DFT results

formula & symmetry & case & method & remark & result & experiment \\
\hline
GdNiCu8Ge2 & I41/amd & - & PBE+U & - & cell parameter a 10.10 Å; c-axis lattice parameter 6.595 Å & - \\
AgAsHgS3 & No. 9 & - & GGA-PBE & - & cell parameter a 6.784 Å; unit-cell parameter b 11.51 Å; c-axis lattice parameter 7.900 Å; volumetric mass density 5.616 g/cm^3; avg. NN distance r_NN 2.374 Å; conventional-cell β 113.2 deg & a = 6.643, c = 7.732 Å (X-ray diffraction, on the paper's own axes), density 6.11 g/cm³ (laffittite) \\
Au-Cu-Sn compound AuCuSn2 & No. 44 & +2% biaxial strain in the (010) plane & GGA-PBEsol & - & cell parameter a 4.311 Å; unit-cell parameter b 20.84 Å; c-axis lattice parameter 7.496 Å; volumetric mass density 9.822 g/cm^3; avg. NN distance r_NN 2.645 Å; minimum first-shell distance around Au 2.594 Å & - \\
indium aluminum nitride In5AlN6 & No. 156 & +1.5% biaxial strain in the (0001) plane & GGA-PBE & - & cell parameter a 3.550 Å; c-axis lattice parameter 16.90 Å; volumetric mass density 6.168 g/cm^3; avg. NN distance r_NN 2.118 Å; minimum first-shell distance around Al 1.884 Å; maximum distance from Al to its first-shell neighbors 2.106 Å & - \\
Mn-Co compound Mn3Co & No. 123 & +1% biaxial strain in the (001) plane & GGA-PBE & doubtful & cell parameter a 4.093 Å; c-axis lattice parameter 2.823 Å; volumetric mass density 7.853 g/cm^3; avg. NN distance r_NN 2.486 Å; minimum first-shell distance around Mn 2.486 Å; maximum distance from Mn to its first-shell neighbors 2.486 Å & - \\
α-Zr & P63/mmc & +1% uniaxial strain along [11-20] & GGA-PBE & - & cell parameter a 3.233 Å; c-axis lattice parameter 5.158 Å; volumetric mass density 6.447 g/cm^3; avg. NN distance r_NN 3.184 Å; minimum first-shell distance around Zr 3.184 Å; maximum distance from Zr to its first-shell neighbors 3.265 Å & unstrained Zr (P63/mmc): a = 3.232, c = 5.147 Å; unstrained Zr (hcp, P63/mmc): density 6.57 g/cm³ (293 K) \\
barium molybdenum chromium oxide Ba2MoCrO6 & No. 139 & - & PBE+U & - & cell parameter a 5.783 Å; c-axis lattice parameter 7.984 Å & - \\
Mg6ZnO7 & R-3m & -1.2% biaxial strain in the (0001) plane & GGA-PBE & - & cell parameter a 2.977 Å; c-axis lattice parameter 51.88 Å; volumetric mass density 4.043 g/cm^3; avg. NN distance r_NN 2.111 Å; minimum first-shell distance around Mg 2.097 Å; maximum distance from Mg to its first-shell neighbors 2.114 Å & - \\
palladium chromium oxide PdCrO2 & No. 12 & +1% biaxial strain in the (001) plane & GGA-PBEsol & - & cell parameter a 4.906 Å; unit-cell parameter b 2.958 Å; c-axis lattice parameter 6.233 Å; volumetric mass density 7.221 g/cm^3; avg. NN distance r_NN 1.967 Å; minimum first-shell distance around O 1.957 Å & - \\
gallium aluminum nitride Ga2AlN3 & No. 44 & -1% uniaxial strain along [010] & r²SCAN & - & cell parameter a 3.148 Å; unit-cell parameter b 9.358 Å; c-axis lattice parameter 4.477 Å; volumetric mass density 5.249 g/cm^3; avg. NN distance r_NN 1.903 Å; minimum first-shell distance around Al 1.879 Å & - \\
Mn-Ga compound MnGa4 & No. 229 & - & GGA-PBEsol & - & cell parameter a 5.511 Å; volumetric mass density 6.622 g/cm^3; avg. NN distance r_NN 2.386 Å & a = 5.596 Å (cubic PtHg4 type, 300 K, powder X-ray diffraction) \\
vanadium chloride VCl2 & No. 12 & - & PBE+D3(BJ) & - & cell parameter a 5.826 Å; unit-cell parameter b 3.581 Å; c-axis lattice parameter 5.826 Å; volumetric mass density 3.331 g/cm^3; avg. NN distance r_NN 2.447 Å; conventional-cell β 92.18 deg & VCl2 (hexagonal, P-3m1): density 3.09 g/cm³ \\
Co-Ni-Al compound CoNi7Al8 & No. 47 & - & GGA-PBE & - & cell parameter a 2.913 Å; unit-cell parameter b 5.731 Å; c-axis lattice parameter 11.55 Å; volumetric mass density 5.906 g/cm^3; avg. NN distance r_NN 2.497 Å; minimum first-shell distance around Ni 2.496 Å & - \\
lead zirconium titanium oxide Pb2ZrTiO6 & No. 38 & - & GGA-PBE & - & cell parameter a 4.026 Å; unit-cell parameter b 8.028 Å; c-axis lattice parameter 8.880 Å; volumetric mass density 7.515 g/cm^3; avg. NN distance r_NN 2.039 Å; minimum first-shell distance around Pb 2.450 Å & - \\
ScLuO3 & P3m1 & +3.6% biaxial strain in the (0001) plane & GGA-PBE & - & cell parameter a 3.610 Å; c-axis lattice parameter 5.483 Å; volumetric mass density 7.191 g/cm^3; avg. NN distance r_NN 2.175 Å; minimum first-shell distance around Sc 2.061 Å; maximum distance from Sc to its first-shell neighbors 2.123 Å & - \\
CaO5PbSTi2 & No. 38 & - & GGA-PBE & - & cell parameter a 3.634 Å; unit-cell parameter b 8.673 Å; c-axis lattice parameter 9.611 Å; volumetric mass density 4.989 g/cm^3; avg. NN distance r_NN 2.030 Å; minimum first-shell distance around Ti 1.742 Å & - \\